According to PBE, a Sr dopant on an Y site (Sr_Y) in EuY2Se4 (No. 122) (1 of 8 replaced) has a total magnetization of the cell of 27 μ_B and a largest local spin magnetic moment μ_spin of 6.651 μ_B.

According to PBEsol, CdZn4S5 (R3m) has a bulk modulus B of 74 GPa.

At the PBE+D3(BJ) level, a nanosheet of BiSb5Te9 (No. 8) (2L) shows a mean nearest-neighbour distance of 3.028 Å, a thickness between the outermost atoms of 17.54 Å and a mean spacing of neighbouring layers of 10.07 Å.

At the r2SCAN level, the (010) surface of Sc3InAlN5 (No. 44) (slab thickness = 4.5 Å) shows a CBM depth below vacuum of 2.5 eV.

According to r2SCAN, a nanosheet of PbZnO2 (No. 99) (3L) has a conduction-band effective mass of 0.38 m0.

According to PBE+D3, a Sb dopant on a Sn site (Sb_Sn) in SnGe6C (No. 156) (1 of 4 replaced) (remark: doubtful: it includes the strain energy of another functional's geometry) has a ΔE_sub of 0.9 eV.

According to PBEsol, the neutral Au vacancy (V_Au) (next to 6 Ag and 6 Au) in Ag3Au5 (No. 139) (supercell of 32 atoms, under gold-rich conditions) has a defect formation enthalpy ΔH_f of 0.9 eV.

At the PBE level, alpha-quartz SiO2 (P3221) (remark: doubtful: it includes the strain energy of another functional's geometry) shows a formation energy from the elements of -2.7 eV/atom. When it is measured, the formation enthalpy is -910.9 kJ/mol, or -3.147 eV/atom (298 K, Kubaschewski thermochemical tables).

At the PET-MAD-S 1.6+D3(BJ) (machine-learned potential) level, Ga2AlBP4 (No. 8) shows a formation energy from the elements of -0.4 eV/atom.

According to LDA, a (110) surface slab of zinc(II) selenide (ZnSe) (ca. 8 Å thick, outermost selenium exchanged for sulfur) has an ionization potential (IP) of 6.1 eV.

According to PBE, the (11-20) surface of Na2ClBr (R-3m) (15.9 Å film) has an ionization potential (IP) of 6.0 eV.

According to LDA, α-stannous oxide (No. 129) has a DOS within ~0.4 eV of E_F of 0.040 states/eV per atom.

According to LDA, a neutral native C interstitial (C_i) in 4H-carborundum (No. 186) (supercell of 72 atoms, under silicon-rich conditions) (remark: doubtful: it includes the strain energy of another functional's geometry) has a defect formation enthalpy ΔH_f of 7.0 eV.

According to LDA, the (11-20) surface of Cd2ZnS2Se (No. 156) (slab thickness = 8.3 Å) has an ionization potential (IP) of 6.0 eV.

According to SCAN, an As dopant on a S site (As_S) in Zn3SSe2 (No. 156) (1 of 4 replaced) (remark: doubtful) has a total magnetization of the cell of 0.445 μ_B and a largest local spin magnetic moment μ_spin of 0.103 μ_B.

At the r2SCAN+rVV10 level, the neutral O vacancy (V_O) in BCT-zinc(II) oxide (+3% biaxial (001) strain, 32-atom supercell, O-rich conditions) shows a defect formation enthalpy ΔH_f of 4.3 eV.

At the HSE06 level, Li5AgCl6 (P-3m1) shows a calculated width of the largest electronic gap close to E_F of 5.002 eV and a calculated energy gap between occupied and unoccupied states of 5.002 eV.

At the PET-OMat-S (machine-learned potential) level, Na substituting for Zr in Zr2V3Fe (R-3m) (1 in 8) shows a ΔE_sub of 3.6 eV.

At the PBE level, the (10-10) surface of TiCrS2 (No. 164) (slab thickness = 8.8 Å) shows a DOS within ~0.2 eV of E_F of 0.596 states/eV per atom, a spin polarization near the Fermi level of -26.74 % and a largest local spin magnetic moment μ_spin of 3.105 μ_B.

According to PBEsol, the (11-20) surface of 2H delafossite copper(I) aluminate (slab thickness = 7.1 Å) has a mean nearest-neighbour distance of 1.826 Å, a distance between the top and bottom atomic planes of the slab of 5.794 Å and a shortest interatomic distance of 1.767 Å.

At the WC level, the (11-20) surface of C3Si5 (No. 160) (slab thickness = 6.4 Å) shows a DOS within ~0.2 eV of E_F of 0.236 states/eV per atom.

At the PBEsol level, the (0001) surface of AuInSn (R-3m) (15.3 Å film) shows a work function of 4.2 eV.

At the PBE level, D022 TaAl3 (I4/mmm) shows a mean atomic volume of 16 Å³/atom. In the lab, it shows a volume of 15.75 Å³/atom (293 K, diffraction).

At the vdW-DF level, arsenic(III) selenide (As2Se3) (No. 14) shows a calculated energy gap of 1.0 eV. Experimentally, it has an optical gap of 2.0 eV (monoclinic, single crystal, 10 K, direct-transition fit to absorption edge).

According to PBE, scandium orthotantalate (ScTaO4) (No. 15) has a unit cell dimension a of 6.800 Å, a b lattice parameter of 10.77 Å, a c lattice constant of 4.957 Å, a density of 7.093 g cm⁻³, a mean nearest-neighbour distance of 1.950 Å and an angle between the a and c axes of the conventional cell of 131.6 deg.

According to r2SCAN, the (010) surface of monoclinic caustic soda (No. 11) (slab thickness = 5.1 Å) has a calculated E_g^dir of 3.096 eV.

At the PBE+D3(BJ) level, a sheet of Ge2P2Te (P-3m1) (1 layer) shows an energy of cleavage of 0.7 J m⁻².

According to PBE, the (001) surface of Nb (Im-3m) (13.2 Å film) has a DOS within ~0.2 eV of E_F of 1.099 states/eV per atom.

According to r2SCAN, NaSi2N3 (No. 8) has a unit cell dimension a of 5.484 Å, a b lattice parameter of 9.454 Å and a c lattice constant of 4.872 Å.

According to PBEsol, the (110) surface of CoTi (No. 221) (slab thickness = 12.5 Å) (remark: doubtful) has a γ_surf of 1.9 J m⁻².

At the PBE0@PBE level, Mg3Zn2CdS3Se3 (No. 8) shows a calculated energy gap of 3.3 eV.

According to PBEsol, La2PdPt3Ga3Al3 (No. 156) has a density of 9.614 g cm⁻³, a mean nearest-neighbour distance of 2.692 Å, a unit cell dimension a of 5.457 Å, a c lattice constant of 8.435 Å, a mean interatomic distance between palladium and its 6 nearest neighbouring atoms of 2.634 Å and a mean interatomic distance between platinum and its 6 nearest neighbouring atoms of 2.632 Å.